Calculated properties

| Compound | Space group | System | Method | Remark | Result | experiment |
|---|---|---|---|---|---|---|
| D019 Ti3Ga | P63/mmc | -1.5% biaxial strain in the (0001) plane | r²SCAN | without LO-TO splitting | top zone-centre optical mode 313 cm-1 | - |
| rhombohedral Lu4IrAuAg2 | R-3m | under uniaxial strain of -3.6% in the [0001] direction | GGA-PBEsol | - | ⟨ε_⊥⟩ 1.121 % | - |
| tetragonal Ba2MnCoO6 | P4/mmm | - | GGA-PBE | - | average DOS within approximately ±0.2 eV of the Fermi level 0.623 states/eV per atom; spin polarisation near the Fermi level 29.28 %; highest spin moment of any atom 2.295 Bohr magnetons | - |
| ScInGa2O6 | R3 | +1.5% biaxial strain in the (0001) plane | SevenNet-0+D3(BJ) (machine-learned potential) | - | cell volume per atom 11.3 Å³/atom | - |
| tetragonal SnCd3Se2Te2 | P4mm | - | rev-vdW-DF2 | - | average DOS within approximately ±0.2 eV of the Fermi level 0.277 states/eV per atom | - |
| trigonal InB2N2Sb | P3m1 | - | r2SCAN+D3(BJ) | - | average DOS within approximately ±0.2 eV of the Fermi level 0.123 states/eV per atom | - |
| monoclinic VPtS2Se2 | Pm | - | PBE+D3(BJ) | - | cell volume per atom 18.7 Å³/atom | - |
| orthorhombic SrPbHf2O6 | Pmm2 | - | HSE06@PBE | - | calculated min. direct gap 4.772 eV | - |
| monoclinic ZrTiO4 | P21 | - | r2SCANh | - | calculated min. direct gap 3.874 eV | ZrTiO4 (alloy, Pbcn): band gap 3.65 eV (diffuse reflectance at room temperature) |
| A-type Lu2O3 | P-3m1 | - | AM05 | doubtful: it includes the strain energy of another functional's geometry | ΔE_f -3.61 eV/atom | Lu2O3 (cubic, Ia-3): formation enthalpy -1878.2 kJ/mol (298 K) |
| BaTiO3 | Amm2 | - | rigid-ion Morse (force field) | doubtful | cell volume per atom 12.8 Å³/atom | volume 12.87 Å³/atom (diffraction) |
| monoclinic Nb2WMo | P2/m | - | LDA | - | smallest first-neighbour distance of tungsten 2.747 Å; longest W–neighbour distance in the first coordination sphere 2.753 Å | - |